r²SCAN run on (1 1 0) GaSb surface, d_slab = 17.1 Å finished: ionization potential = 4.67 eV [measured: ionisation energy = 4.76 eV (single crystal, (110) face, photoelectric threshold)]
PBEsol run on (1 0 0) GeHfSi₃Ti surface (C2, No. 5), d_slab = 4.3 Å finished: work function = 4.27 eV
PET-MAD-S 1.6 (machine-learned potential) run on InO₄V (I4₁/a, No. 88) finished: volume = 11.0 Å³ per atom [measured: InO4V (Cmcm): volume = 13.53 Å³/atom (diffraction)]
LDA run on Ag₂BaS₄Ti (I222, No. 23) finished: energy of formation = -1.16 eV per atom
HSEsol run on TiTaO4 (I41md) finished: net moment = 0.17 μB per atom
PBEsol run on RhCo2 (Immm), (001) surface, 11.5 Å film finished: surface energy = 2.66 J/m²
PBE run on orthorhombic PtSi (Pnma), Ag substituting for Pt, 25% Ag finished: lattice constant a = 5.725 Å, lattice constant b = 3.642 Å, lattice constant c = 6.094 Å, mean distance from the doped site to its 10 nearest neighbours = 2.761 Å, change in volume per atom = 3.334 %
LDA run on O₄SiSn (Pmn2₁, No. 31) finished: computed smallest direct gap = 1.743 eV
PBE run on BiSeI (Pnma), Sb substituting for Bi, 1 in 8 finished: lattice constant a = 8.830 Å, lattice constant b = 4.243 Å, lattice constant c = 12.04 Å, mean distance from the doped site to its 5 nearest neighbours = 2.948 Å, change in volume per atom = -0.468 %
PBE+D3(BJ) run on tetragonal OSn finished: energy of formation = -1.31 eV per atom [measured: formation enthalpy = -286 kJ/mol (tetragonal)]
PET-MAD-S 1.6 (machine-learned potential) run on Ge₃N₈SiSn₂ (C2, No. 5) finished: shear modulus (Hill average) = 89.20 GPa, Young's modulus (Hill average) = 230.5 GPa, highest zone-centre vibration of the computed cell = 863.9 cm⁻¹, energy of mixing from Ge3Si3N8 and Ge3Sn3N8 in the C2 structure = 3.397 meV/atom, Poisson's ratio (Hill average) = 0.292, Vickers hardness (empirical estimate) = 13.47 GPa
PBEsol run on AsS₃Tl₃ (R3m, No. 160) finished: lattice constant a = 9.442 Å, lattice constant c = 6.955 Å [measured: a = 9.57, c = 6.991 Å (diffraction)]
PBEsol run on Mn2NiZn (P4/mmm) finished: density of states within about 0.2 eV of the Fermi level = 0.674 states/eV per atom, mean Fermi velocity = 3.153 10⁵ m/s, spin polarisation near the Fermi level = -47.02 %, largest spin moment on one atom = 3.107 μB, shear modulus (Hill average) = 53.29 GPa, Young's modulus (Hill average) = 141.5 GPa
PET-MAD-S 1.6 (machine-learned potential) run on MoN₂Ti (P6₃/mmc, No. 194), W-for-Mo substitution, substitution level 1/8 finished: substitution energy = 0.30 eV
RPBE+D3 run on GeN₈Si₅ (Pm, No. 6) finished: computed widest gap near the Fermi level = 4.226 eV, computed gap between filled and empty levels = 4.226 eV
PBE+D3(BJ) run on (0 1 0) Al₂InP₃ surface (Imm2, No. 44), d_slab = 17.8 Å finished: computed band gap = 1.03 eV